Calculated properties

Q: What does r²SCAN+rVV10 give for the 121Sb Mössbauer spectrum of BaTaSbS6 (P312)?
A: The isomeric shift of Sb referred to InSb is 2.34 mm/s, the Sb quadrupole coupling constant is 0.70 mm/s, the V_zz(Sb) is -1.60 ×10²¹ V/m² and the Sb-site field-gradient asymmetry parameter is 0.00.

Task: estimate the r²SCAN+U+rVV10 result for Tl₃WBr₂Cl₆ (P1̄, no. 2).
Answer: electron mass 17° off the ab-plane normal 0.83 m0, electron effective mass at 19° from [11̄0] 1.7 m0 and electron effective mass at 15° from [110] 3.2 m0

Q: What does r²SCAN shifted to the HSE06 gap give for Li₄ReO₅ (P1̄, no. 2)?
A: The calculated absorption onset energy minus bandgap is 0.13 eV, the direct absorption onset at α = 10 μm⁻¹ is 1.91 eV, the α at 589 nm (direct transitions only) is 12 per μm and the ideal solar conversion efficiency of a 0.5 micron thick PV cell without phonon-assisted absorption is 17.8 %.

Task: estimate the r²SCAN+rVV10 result for vacancy-ordered double perovskite Cs2TeCl6 (Fm-3m).
Answer: volume 31.0 Å³/atom
When Cs2TeCl6 (Fm-3m) is measured, the volume is 31.69 Å³/atom (diffraction).